Calculated properties

r2SCAN meta-GGA predicts that Ba6SnO8 in Fm-3m (-1.5% biaxial strain in the (001) plane) has a calculated direct band gap of 1.835 eV. r2SCAN meta-GGA gives In2Ga2ZnCuO8 in Pm ([010] axis strained uniaxially by -2%) a magnetic moment per atom of 0.1 μB per atom. r2SCAN meta-GGA gives Cd4Hg2SeTe5 in Cm (under 3 GPa pressure) an average volume per atom of 32 A^3/atom. DFT (PBEsol) predicts that AlB4N5 in Imm2 has a median optical excitation energy of 11.09 eV. mBEEF gives Rh4AuMg3 in I41/amd an electronic density of states near the Fermi level (within about 0.4 eV) of 0.789 states/eV per atom. DFT-LDA gives WMo3Se8 in P-6m2 (-2% isotropic strain within the (0001) plane) an electron effective mass of 0.48 m_e. DFT-LDA gives C4H10Se in P21 (at 2 GPa) an electron effective mass of 0.90 m_e. DFT (PBEsol) predicts that HfAgCuAl in F-43m has a formation energy of -0.2 eV/atom. DFT (PBEsol) gives Be2Zn5S7 in R3m (+1% isotropic strain within the (0001) plane) an average volume per atom of 18 A^3/atom. r²SCAN+rVV10 predicts that HfSn2PtS8 in P3m1 (+3.6% biaxial strain in the (0001) plane) has a cell length a of 3.750 Å, a lattice parameter c of 22.50 Å, a mass density of 5.258 g/cm³, a mean nearest-neighbor separation of 2.549 Å, a shortest Sn–neighbor distance in the first coordination shell of 2.595 Å and a first-shell Sn bond distance (max.) of 2.597 Å. PET-MAD-S 1.6 (machine-learned potential) gives Ga6AlN6Sb in R3m a Voigt–Reuss–Hill shear modulus of 47.71 GPa, a Hill-averaged Young's modulus of 125.7 GPa, an elastic constant C11 of 273.2 GPa, an elastic constant C12 of 102.6 GPa, an elastic constant C13 of 25.08 GPa and an elastic constant C33 of 209.2 GPa. r2SCAN meta-GGA predicts that Na2LiMoO3F3 in R3 has an average volume per atom of 12 A^3/atom. DFT (PBEsol) gives Zn7HgSe7Te in P3m1 ([0001] axis strained uniaxially by -2%) a harmonic average of the effective mass of holes over crystal directions of 0.256 m_e, a strain energy of 2.995 meV/atom and a uniaxial stress σ (positive in tension) of -1.926 GPa. DFT (PBEsol) predicts that BaCd3O4 in Cmmm has a calculated band gap of 0.0 eV. DFT (PBEsol) gives In3Ga2AlP6 in Pm (under 3 GPa pressure) an average volume per atom of 22 A^3/atom. SevenNet-0 (machine-learned potential) gives Al3Ga3N5As in P3m1 an average volume per atom of 13 A^3/atom. MS-B86bl gives PdSiS in Pca21 an electron effective mass of 0.20 m_e. optPBE-vdW gives Y8CoAg2 in C2/m a calculated band gap of 0.0 eV. DFT (PBEsol) predicts that Hf3Zr3PtLi in R3 has a wavenumber of the lowest-lying optical phonon at the Brillouin zone centre (negative if imaginary) of 51.29 cm-1. DFT (PBEsol) gives MnRu in Pm-3m a magnetic moment per atom of 1.5 μB per atom. HSE06+D3 gives SO3 in Ama2 an average volume per atom of 13 A^3/atom. In the lab, SO3 (Pna21) shows a volume of 14.34 Å³/atom (diffraction). HSE06 hybrid DFT predicts that pyrite-type MgO2 (remark: doubtful) has a harmonic average of the effective mass of holes over crystal directions of 3.614 m_e. DFT-LDA predicts that CO2 in P42/mnm has an energy relative to the Cc phase of 960.1 meV/atom. PET-OMat-S (machine-learned potential) predicts that MgCdHgS3 in C222 has a formation energy of -0.7 eV/atom.